1. Co3FeNi2Pt2 in No. 115, at 4 GPa: DFT (LDA) magnetic moment per atom 1.21 Bohr magnetons per atom
2. C5H5BrClN in No. 29, at 0.5 GPa: HISS electron effective mass 2.68 m₀
3. Mg2Ni in No. 225: CHGNet 0.3.0 (machine-learned potential) softest optical mode frequency at q = 0 (negative if unstable) 153.6 cm^-1
4. Ag3Ni5Sn4Zr4 in No. 215: PET-OMat-S (machine-learned potential) (remark: without LO-TO splitting) maximum zone-center phonon frequency (no LO-TO splitting) 210 cm^-1
5. SiSe in Fm-3m: hybrid DFT (HSE06) (remark: doubtful: it includes the strain energy of another functional's geometry) formation energy from the elements 0.16 eV per atom
6. H2Na2Te in No. 15: DFT (r2SCAN) theoretical direct band gap 3.519 eV
7. AlN3ScY in No. 44: r2SCAN+rVV10 (remark: doubtful: it includes the strain energy of another functional's geometry) formation energy from the elements -1.75 eV per atom
8. CuP2U in No. 139, +3% biaxial strain in the (001) plane: AM05 magnetic moment per atom 0.36 Bohr magnetons per atom; vs observed: CuP2U (I4/mmm): net moment 0.245 μB/atom (by magnetic measurements, on a single crystal)
9. DyPtSb in No. 119, at 3 GPa: DFT-PBEsol magnetic moment per atom 0.00 Bohr magnetons per atom
10. MoO6Pb3 in No. 12, -3% biaxial strain in the (001) plane: WC direction-averaged hole mass mh (harmonic mean) 0.606 m₀
11. VPt3 in P63/mmc, spins ferromagnetic: DFT-PBEsol formation energy from the elements -0.46 eV per atom; vs observed: VPt3 (I4/mmm): formation enthalpy -110 kJ/mol (direct synthesis calorimetry at 1473 K)
12. Cu2Fe2Ni2Pt in No. 12: DFT (r2SCAN) magnetic moment per atom 1.10 Bohr magnetons per atom
13. CrSe in Cmcm: DFT (r2SCAN) formation energy from the elements -0.70 eV per atom
14. BaS4SrZr in No. 107: DFT-PBEsol direction-averaged hole mass mh (harmonic mean) 0.816 m₀
15. Mo3PtS7Te in No. 6: rev-vdW-DF2 mean atomic volume 19.9 Å^3/atom
16. TaW5 in No. 12: r2SCAN+D3(BJ)+SOC electronic DOS in a window of about ±0.2 eV centered on the Fermi energy 0.327 states/eV per atom
17. CoPt in No. 62: MS-B86bl magnetic moment per atom 1.17 Bohr magnetons per atom; vs observed: CoPt (L1_0, P4/mmm): saturation moment per atom 0.95 μB (sample only partially ordered, neutron diffraction)
18. InB6As7 in R3: PBEsol+D3 mean atomic volume 15.4 Å^3/atom
19. NbIrSi in P-62m: MACE-MPA-0 (machine-learned potential) stiffness matrix element C44 131.2 GPa, νH 0.319, longitudinal sound speed in the polycrystalline material 5.830 km/s, transverse wave speed cT in a polycrystalline solid 3.004 km/s, elastic Debye temperature θD 408.6 K
20. B2Co2Mg in No. 139: DFT (r2SCAN) bulk modulus K 193 GPa
21. C2Mn6O in No. 136: DFT-PBEsol electronic DOS in a window of about ±0.4 eV centered on the Fermi energy 0.908 states/eV per atom, near-EF spin polarization 3.77 %, max. atomic spin moment ms 1.992 μ_B
22. CuMg2 in No. 123: DFT (LDA) electronic DOS in a window of about ±0.2 eV centered on the Fermi energy 0.371 states/eV per atom, Fermi velocity averaged over the Fermi surface 9.273 10⁵ m/s, total energy with respect to the P-3m1 structure -67.13 meV per atom
23. GaNi3 in No. 139: HISS stiffness matrix element C33 227.7 GPa, stiffness matrix element C44 135.7 GPa, νH 0.350, longitudinal sound speed in the polycrystalline material 5.642 km/s, transverse wave speed cT in a polycrystalline solid 2.708 km/s, elastic Debye temperature θD 408.4 K
24. LiMgNiPb in F-43m: MACE-MPA-0 (machine-learned potential) Hill shear modulus 35.32 GPa, aggregate Young's modulus Y (VRH) 88.57 GPa, stiffness matrix element C11 90.78 GPa, stiffness matrix element C12 44.58 GPa, stiffness matrix element C44 46.94 GPa, νH 0.254
25. AlNi2V in No. 123: r2SCAN+rVV10 mean atomic volume 11.6 Å^3/atom
26. Ga5H9 in No. 107, at 1 GPa: r2SCAN+D3(BJ) strong-absorption onset (α = 10 μm⁻¹) 3.031 eV, reflectivity at 589 nm 17.72 %, refractive index at 589 nm 2.454, 589 nm extinction coefficient 0.000, refractive index at 193 nm 1.496, 193 nm extinction coefficient 1.501
27. AgO5Te2 in No. 15, on the lattice of AgSe2O5: HSE06+D3(BJ) theoretical energy gap 0.00 eV
28. Cu2PbS2Se2Zn in No. 42: hybrid DFT (HSE06) formation energy from the elements -0.44 eV per atom
29. La4Fe4AlGa in C2: DFT-PBEsol crystal density 7.346 g/cm3, mean distance to the closest neighbouring atom 2.569 Å, unit-cell parameter a 9.297 Å, unit cell dimension b 5.646 Å, length of lattice vector c 7.797 Å, β angle of the conventional unit cell 104.7 °
30. AsC4Hf5 in No. 71: hybrid DFT (HSE06) formation energy from the elements -0.92 eV per atom
31. Co3Au3Sn2 in Pm, -1% uniaxial strain along [010]: DFT-PBEsol magnetic moment per atom 0.00 Bohr magnetons per atom
32. HfSe4W in No. 10, +2.25% biaxial strain in the (001) plane, other dimensions held: DFT (r2SCAN) theoretical energy gap 0.00 eV